Computed values

## GeC, sheet, two layers, parallel, C over C
rev-vdW-DF2 results
lattice constant a: 3.230 angstrom
mean nearest-neighbour (NN) spacing: 1.865 angstrom
thickness between the outermost atoms: 4.164 angstrom
center-to-center interlayer distance: 4.156 angstrom

## GaBP2 [P3m1]
PBEsol results
lattice constant a: 3.488 angstrom
c: 5.907 angstrom
ρ: 3.801 g/cm^3
mean nearest-neighbour (NN) spacing: 2.074 angstrom
mean separation ⟨d⟩ between gallium and its 4 closest neighbors: 2.268 angstrom

## Bi$_2$Se$_2$Te, 2D slab, parallel bilayer, Se-on-Te stacking
PBE+D3(BJ) results
lattice constant a: 4.213 angstrom
mean nearest-neighbour (NN) spacing: 2.943 angstrom
thickness between the outermost atoms: 16.98 angstrom
center-to-center interlayer distance: 9.687 angstrom

## BaLi$_2$Si [Pmmn]
PBE results
lattice constant a: 4.655 angstrom
cell length b: 6.688 angstrom
c: 6.371 angstrom
ρ: 3.002 g/cm^3
mean nearest-neighbour (NN) spacing: 2.862 angstrom
mean separation ⟨d⟩ between barium and its 12 closest neighbors: 3.555 angstrom
observed: a = 6.74, b = 4.682, c = 6.265 Å (295 K, X-ray diffraction, on the paper's own axes), density = 2.95 g/cm³ (experimental)

## N$_2$VW [Pmma]
PBE results
lattice constant a: 5.574 angstrom
cell length b: 2.815 angstrom
c: 4.855 angstrom
ρ: 11.46 g/cm^3
mean nearest-neighbour (NN) spacing: 2.126 angstrom
mean separation ⟨d⟩ between vanadium and its 6 closest neighbors: 2.123 angstrom

## CuGeLi$_2$ [F-43m]
PBE results
lattice constant a: 5.971 angstrom
ρ: 4.681 g/cm^3
mean nearest-neighbour (NN) spacing: 2.586 angstrom
mean separation ⟨d⟩ between germanium and its 8 closest neighbors: 2.586 angstrom

## Zr2AlAsTe2 [P-4m2]
PBE results
lattice constant a: 3.790 angstrom
c: 9.576 angstrom
ρ: 6.513 g/cm^3
mean nearest-neighbour (NN) spacing: 2.845 angstrom
mean separation ⟨d⟩ between zirconium and its 8 closest neighbors: 2.928 angstrom

## CrSe2, sheet, two layers, parallel, Se over Cr
rVV10 results
lattice constant a: 3.491 angstrom
mean nearest-neighbour (NN) spacing: 2.512 angstrom
thickness between the outermost atoms: 9.102 angstrom
center-to-center interlayer distance: 6.103 angstrom

## PdPt$_3$Si$_4$ [Pm]
PBEsol results
lattice constant a: 5.558 angstrom
cell length b: 3.578 angstrom
c: 5.955 angstrom
ρ: 11.27 g/cm^3
mean nearest-neighbour (NN) spacing: 2.422 angstrom
lattice parameter β (conventional cell): 90.11 deg

## PtSSe, 2D slab, 180°-twisted bilayer, Se-on-Pt stacking
PBE+D3(BJ) results
lattice constant a: 3.630 angstrom
mean nearest-neighbour (NN) spacing: 2.446 angstrom
thickness between the outermost atoms: 7.794 angstrom
center-to-center interlayer distance: 5.227 angstrom

## NbSSe [R3m]
PBE+D3(BJ) results
lattice constant a: 3.360 angstrom
c: 18.12 angstrom
ρ: 5.736 g/cm^3
mean nearest-neighbour (NN) spacing: 2.506 angstrom
mean separation ⟨d⟩ between selenium and its 3 closest neighbors: 2.604 angstrom

## CuAu-ordered GaInP$_2$ [P-4m2]
PBEsol results
lattice constant a: 3.988 angstrom
c: 5.682 angstrom
ρ: 4.530 g/cm^3
mean nearest-neighbour (NN) spacing: 2.415 angstrom
mean separation ⟨d⟩ between gallium and its 4 closest neighbors: 2.381 angstrom

## Pt$_3$Se$_4$Te$_2$, 2D slab, 180°-twisted bilayer, Se-on-Te stacking
PBE+D3(BJ) results
lattice constant a: 3.860 angstrom
mean nearest-neighbour (NN) spacing: 2.580 angstrom
thickness between the outermost atoms: 27.53 angstrom
center-to-center interlayer distance: 14.98 angstrom

## MgS$_3$Si, 2D slab, parallel bilayer, S-on-Si stacking
rev-vdW-DF2 results
lattice constant a: 3.449 angstrom
mean nearest-neighbour (NN) spacing: 2.375 angstrom
thickness between the outermost atoms: 15.04 angstrom
center-to-center interlayer distance: 9.015 angstrom

## PbCl2, sheet, two layers, turned 180°, Cl over Cl
rev-vdW-DF2 results
lattice constant a: 4.295 angstrom
mean nearest-neighbour (NN) spacing: 2.919 angstrom
thickness between the outermost atoms: 9.826 angstrom
center-to-center interlayer distance: 6.747 angstrom

## Bi2Te2S, sheet, two layers, parallel, Te over Te
r2SCAN+D3(BJ) results
lattice constant a: 4.240 angstrom
mean nearest-neighbour (NN) spacing: 3.015 angstrom
thickness between the outermost atoms: 18.10 angstrom
center-to-center interlayer distance: 11.05 angstrom

## TiW2 [Fmmm]
PBEsol results
lattice constant a: 3.138 angstrom
cell length b: 4.489 angstrom
c: 13.34 angstrom
ρ: 14.69 g/cm^3
mean nearest-neighbour (NN) spacing: 2.711 angstrom
mean separation ⟨d⟩ between titanium and its 8 closest neighbors: 2.735 angstrom

## SeTeW, 2D slab, 180°-twisted bilayer, Te-on-Se stacking
PBE+D3(BJ) results
lattice constant a: 3.392 angstrom
mean nearest-neighbour (NN) spacing: 2.606 angstrom
thickness between the outermost atoms: 10.79 angstrom
center-to-center interlayer distance: 7.273 angstrom

## Se$_2$Ti, 2D slab, two monolayers stacked with a 180° twist, selenium above selenium
PBE+D3(BJ) results
lattice constant a: 3.443 angstrom
mean nearest-neighbour (NN) spacing: 2.565 angstrom
thickness between the outermost atoms: 9.977 angstrom
center-to-center interlayer distance: 6.725 angstrom

## Bi$_2$SeTe$_2$, 2D slab, parallel bilayer, Te-on-Bi stacking
PBE+D3(BJ) results
lattice constant a: 4.263 angstrom
mean nearest-neighbour (NN) spacing: 3.048 angstrom
thickness between the outermost atoms: 17.55 angstrom
center-to-center interlayer distance: 10.28 angstrom

## InN$_2$P, 2D slab
PBE+D3(BJ) results
lattice constant a: 2.993 angstrom
mean nearest-neighbour (NN) spacing: 1.812 angstrom
thickness between the outermost atoms: 3.722 angstrom

## chalcopyrite AlCuSe$_2$ [I-42d]
PBE results
lattice constant a: 5.647 angstrom
c: 11.16 angstrom
ρ: 4.639 g/cm^3
mean nearest-neighbour (NN) spacing: 2.433 angstrom
mean separation ⟨d⟩ between copper and its 4 closest neighbors: 2.440 angstrom
observed: a = 5.617, c = 10.92 Å (chalcopyrite, 298 K), density = 4.7 g/cm³ (chalcopyrite)

## MoSTe, 2D slab
r2SCAN+D3(BJ) results
lattice constant a: 3.351 angstrom
mean nearest-neighbour (NN) spacing: 2.521 angstrom
thickness between the outermost atoms: 3.358 angstrom

## HfSe$_2$, 2D slab, 2L, θ = 180°, Se-over-hollow registry
PBE+D3(BJ) results
lattice constant a: 3.632 angstrom
mean nearest-neighbour (NN) spacing: 2.690 angstrom
thickness between the outermost atoms: 9.661 angstrom
center-to-center interlayer distance: 6.286 angstrom